MACE-MPA-0+D3(BJ) (machine-learned potential) gives Sr4PBiO (I4mm) a V/N of 28.7 A^3/atom.
As measured, unstrained MgSiAs2 (I-42d) has a = 5.908, c = 10.6 Å. DFT-r2SCAN predicts that chalcopyrite MgSiAs2 (I-42d) (+0.8% biaxial strain in the (100) plane) has a unit-cell parameter c of 10.79 Å, a crystallographic density Dx of 3.563 g/cc, an average nearest-neighbor distance of 2.429 Å, a minimum first-shell distance around As of 2.364 Å, a longest As bond length in the first coordination shell of 2.622 Å and a relative change in the (100) interplanar spacing of -0.756 %.
DFT-HSE06 gives La3Y3Bi3Te2Se (Cm) (at 3 GPa) a computed band-gap energy of 0.00 eV.
LC-ωPBE gives Ra2ZrSnO6 (Fm-3m) a computed smallest direct gap of 11.24 eV.
WC gives YCu4Zn2 (I4/mmm) (remark: doubtful: it includes the strain energy of another functional's geometry) an enthalpy of formation of -0.24 eV/atom.
r²SCAN+rVV10 predicts that Ni3Si2 (R-3m) has a density of states N(E) averaged over approximately EF ± 0.2 eV of 0.524 states/eV per atom.
MACE-MPA-0 (machine-learned potential) predicts that Zr4AgSnC2 (P-6m2) has an enthalpy of formation of -0.65 eV/atom.
WC gives Cs2CoCl6 (Fm-3m) (remark: doubtful: it includes the strain energy of another functional's geometry) an enthalpy of formation of -1.40 eV/atom.
SOGGA11 predicts that GeC (P42/mnm) has an ε(0) of 11.7.
DFT-r2SCAN gives HgGaAlS3Se (P1) (remark: without LO-TO splitting) a highest-frequency Γ mode without LO–TO splitting of 441 cm⁻¹.
DFT-r2SCAN predicts that Nb2Co (I4/mcm) (+3% biaxial strain in the (110) plane, other dimensions held) has a lowest ω_opt(Γ) (< 0 if imaginary) of 114.8 cm⁻¹.
rev-vdW-DF2 gives GaAsS4 (I-4) a computed smallest direct gap of 1.768 eV.
DFT-PBEsol gives Be2ZnSe3 (Cc) (+2.4% biaxial strain in the (001) plane) (remark: without LO-TO splitting) a highest-frequency Γ mode without LO–TO splitting of 517 cm⁻¹.
DFT-PBEsol gives SrAu2Ga (R-3m) a ρ(300 K) of 19.4 micro-ohm cm.
DFT-PBEsol predicts that Zn4SSeTe2 (Cm) has an aggregate shear-wave velocity VS of 2.231 km s⁻¹ and a θD^el of 256.4 K.
PET-OMat-S (machine-learned potential) gives Be2SnGeAs4 (I-4) (+2% biaxial strain in the (001) plane, other dimensions held) (remark: without LO-TO splitting) a highest-frequency Γ mode without LO–TO splitting of 502 cm⁻¹.